Computed values

Sc7InN8 (space group C2/m, No. 12) | DFT (PBEsol) | mean electron effective mass: 0.26 m_e
Na2SnCSiO7 (space group P21/m, No. 11) | r2SCAN meta-GGA | mean electron effective mass: 0.59 m_e
Cs2Sn2Cl3I3 (space group P-4m2, No. 115) | DFT (PBE) (remark: doubtful: the gap is so narrow that the bands may be inverted) | mean electron effective mass: 0.10 m_e
Ti2Si3C5 (space group R3m), on the lattice of Zr2Si3C5 | r2SCAN meta-GGA | mean electron effective mass: 0.81 m_e
α-alane (AlH3), +1% uniaxial strain along [0001] | DFT (PBE) | mean electron effective mass: 0.30 m_e
BeHg3Zn2Se6 (space group Cm, No. 8) | r2SCAN meta-GGA | mean electron effective mass: 0.05 m_e
Ag3SBr (space group R32) | r2SCAN meta-GGA | mean electron effective mass: 0.21 m_e
CdSnO3 (space group C2/m, No. 12) | DFT (PBEsol) | mean electron effective mass: 0.12 m_e
vacancy-ordered double perovskite Cs2TiCl6, at 4.5 GPa | DFT (PBE) | mean electron effective mass: 2.24 m_e
Ba2LaTaO6 (space group C2/m, No. 12) | RPBE (remark: doubtful) | mean electron effective mass: 0.78 m_e
Hf2SnGeO8 (space group Cmmm), +1% biaxial strain in the (001) plane | DFT (PBE) | mean electron effective mass: 0.32 m_e
cuprite Cu2O, +2% uniaxial strain along [110] | DFT-LDA | mean electron effective mass: 1.01 m_e; vs experimental value: unstrained Cu2O (cuprite, Pn-3m): electron mass = 1 m_e (single crystal, 1.2 K, magneto-absorption up to 32 T with exciton level fit)
TiSiO4 (space group F-43m, No. 216), at 2 GPa | WC | mean electron effective mass: 3.49 m_e
AlB3P4 (space group Amm2) | optB86b-vdW | mean electron effective mass: 0.31 m_e
BaMg2P2 (space group P-3m1, No. 164), +2.25% biaxial strain in the (0001) plane | DFT-LDA | mean electron effective mass: 0.38 m_e
Tl5RbCl5Br (space group Pmmm) | DFT (PBE) (remark: doubtful) | mean electron effective mass: 0.38 m_e
ZnGeO2 (space group P4mm, No. 99), on the lattice of PtGeO2 | DFT-LDA | mean electron effective mass: 0.53 m_e
Janus SnSSe (space group P3m1) | r2SCAN+rVV10 | mean electron effective mass: 0.37 m_e
cubic CsPbBr3 (space group Pm-3m), +0.75% shear strain between [001] and [110] | DFT (PBEsol) | mean electron effective mass: 0.19 m_e
TiRuO3 (space group R3c, No. 161) | rSCAN | mean electron effective mass: 1.46 m_e
Ce3HfO8 (space group P4/mmm) | DFT (PBE) (remark: doubtful) | mean electron effective mass: 7.39 m_e
In3B4N7 (space group Cm, No. 8), at 2 GPa | rVV10 | mean electron effective mass: 0.49 m_e
Ga2PAs (space group P-4m2, No. 115) | revTPSS | mean electron effective mass: 0.08 m_e
SrHfO3 (space group P63/mmc), on the lattice of SrTiO3 | AM05 | mean electron effective mass: 0.48 m_e
Pb6S5Se (space group P-3m1, No. 164) | DFT (PBE) (remark: doubtful: the gap is so narrow that the bands may be inverted) | mean electron effective mass: 0.12 m_e
YLuO3 (space group R32, No. 155) | WC | mean electron effective mass: 0.43 m_e
NaCl-type BaSe, +1.2% uniaxial strain along [111] | DFT (PBEsol) | mean electron effective mass: 0.40 m_e
Pb2AlTaO6 (space group P4/mmm) | DFT (PBE) (remark: doubtful) | mean electron effective mass: 0.43 m_e
Tl3AsSe3 (space group R3m, No. 160), -1% biaxial strain in the (10-10) plane | WC | mean electron effective mass: 0.55 m_e
MgCd5S3Se3 (space group P3m1, No. 156) | PBE+D4 | mean electron effective mass: 0.11 m_e
In7P6As (space group Cm, No. 8) | r2SCAN+D3(BJ)-ATM | mean electron effective mass: 0.07 m_e
YCl3, 2D slab, +0.75% biaxial strain in its plane | LDA (VWN) | mean electron effective mass: 2.31 m_e